DFT results

## W2V3C5 [P-6m2, hexagonal]
r2SCAN meta-GGA results
volume: 10 Å³ per atom

## ε-InSe [P-6m2]
HLE17 results
calculated lowest direct band-gap energy E_dir: 0.935 eV
experiment: band gap = 1.31 eV (4 K, near-band-edge photoluminescence peak)